Within PET-OMat-S (machine-learned potential), BP [R-3m, No. 166] is found to have a cell volume per atom of 12 Å³/atom. When BP (F-43m) is measured, the volume is 11.68 Å³/atom (diffraction).
ScGa4AlSb6 [P3m1, No. 156] was studied in r2SCAN+rVV10+SOC, where its cell volume per atom equals 30 Å³/atom.